First-principles data

formula	symmetry	method	result	observed
PtSe2	P-3m1, no. 164	optB88-vdW	theoretical band gap 0.00 eV	PtSe2 (1T, P-3m1): band gap 0.62 eV (film, bilayer, scanning tunneling spectroscopy)
α-BeBr2	-	vdW-DF2	volume 28.4 Å³ per atom	volume 26.77 Å³/atom (diffraction)
Cr3C2	Pnma	DFT (LDA)	net magnetic moment 0.00 μB per atom	-
CuAl2O4	Fd-3m	BLYP	spin moment of Cu 0.61 μB	-
BaNiF4	Cmc21, no. 36	PBE+D3	lattice constant a 4.182 Å; lattice constant b 14.606 Å; lattice constant c 5.823 Å	a = 4.14 Å (on the paper's own axes)
hexagonal ReB2	P63/mmc	PBE+D3	elastic constant C33 1063 GPa; elastic constant C44 277 GPa; elastic constant C66 250 GPa	C33 1023 GPa (hexagonal ReB2 type, 295 K, resonant ultrasound spectroscopy), C44 269 GPa (hexagonal ReB2 type, 295 K, resonant ultrasound spectroscopy), C66 241 GPa (hexagonal ReB2 type, 295 K, resonant ultrasound spectroscopy)
monoclinic ZrO2	-	r²SCANh	theoretical band gap 5.05 eV	band gap 5.5 eV
Na2Be4(B2O5)(BO3)2	P1	DFT-PBE	lattice constant a 8.906 Å; lattice constant b 12.928 Å; lattice constant c 15.379 Å	-